Calculated properties

* orthorhombic ZnGeN2 [#33], uniaxially strained by +1% along [100]: Hartree-Fock computed band gap 11.01 eV; vs experiment: unstrained ZnGeN2 (Pna21): band gap 3.3 eV (approximate value)
* VWPt2 [#65]: PBEsol volume 14.5 Å³/atom
* SrTaNO2 [#99]: LDA hole mass (harmonic mean over directions) 0.544 m_e
* SrMn2C2 [#139]: HSE06 bulk modulus 117 GPa
* La3Tl2Ga [P-3m1]: PET-OMat-S (machine-learned potential) volume 30.2 Å³/atom
* CaCdF4 [#123]: TPSS (remark: doubtful: it includes the strain energy of another functional's geometry) energy of mixing from CaF2 and CdF2 in the Fm-3m structure 1.429 meV/atom
* SrAl4O7 [#15], (001)-plane biaxial strain: -1%: PBEsol+D3(BJ) computed band gap 3.88 eV; vs experiment: SrAl4O7 (C2/c): optical gap 5.11 eV (powder, doped with 15% Dy3+, combustion synthesis, UV absorption)
* RuSn2 [I4/mcm], +2% biaxial strain in the (110) plane, other dimensions held: HSE06 density of states within about 0.2 eV of the Fermi level 0.480 states/eV per atom, energy relative to the unstrained cell 14.93 meV/atom, mean in-plane stress, positive in tension 5.870 GPa
* BaMgTeSe [#6]: PBEsol+D3(BJ) energy of formation -1.40 eV/atom
* Pb3SnSe3S [#8]: HISS energy of mixing from Pb3SnS4 and Pb3SnSe4 in the C2/m structure 3.732 meV/atom
* TaAgPtNi [#119]: PBEsol resistivity times mean free path, ρλ (mean over directions) 12.59 10⁻¹⁶ Ω m², resistivity times mean free path, ρλ (in the basal plane) 9.302 10⁻¹⁶ Ω m², resistivity times mean free path, ρλ (along c) 42.90 10⁻¹⁶ Ω m², Poisson's ratio (Hill average) 0.359
* CaSc2Rh3 [#123], with the lattice vectors of CaSc2Pt3: r2SCAN (remark: without LO-TO splitting) top optical phonon 274 cm-1
* Al3P2Bi [#115]: PET-MAD-S 1.6 (machine-learned potential) volume 23.9 Å³/atom
* K2AcLaO4 [#10]: PBEsol energy of formation -2.63 eV/atom
* Y3Zr3Sb2As4 [#2]: r2SCAN+SOC density of states within about 0.4 eV of the Fermi level 0.424 states/eV per atom
* MnAu2 [Immm], on the lattice of MnPt2: TPSS computed band gap 0.00 eV
* PtNi3O6 [#146], (0001)-plane biaxial strain: +1%: PBEsol largest spin moment on one atom 1.258 μB, energy relative to the unstrained cell 1.887 meV/atom, mean in-plane stress, positive in tension 3.182 GPa
* TiMo2 [#67]: PET-OMat-S (machine-learned potential) volume 16.1 Å³/atom
* MnCo3Se4 [P-43m]: PBEsol energy of formation -0.28 eV/atom
* rutile IrO2: r2SCAN resistivity from phonons at 300 K (in the basal plane) 7.354 μΩ cm, resistivity from phonons at 300 K (along c) 12.25 μΩ cm, electron-phonon coupling constant λ 0.166, electrons' mean free path at 300 K 15.53 nm; vs experiment: resistivity 28 μΩ cm (rutile, single crystal, in the basal plane, 300 K, resistivity), resistivity 49 μΩ cm (rutile, single crystal, along c, 300 K, resistivity)
* La4Ru4Si3Ge [#107], at a pressure of 1.5 GPa: r2SCAN density of states within about 0.4 eV of the Fermi level 0.651 states/eV per atom
* LiTiPdAl [#216]: r2SCAN mean electron mass 2.11 m_e
* SbScSeSTe [#8]: r2SCAN+D3(BJ)-ATM mean electron mass 0.87 m_e
* In3AlAsP3 [#25]: PBEsol volume 24.7 Å³/atom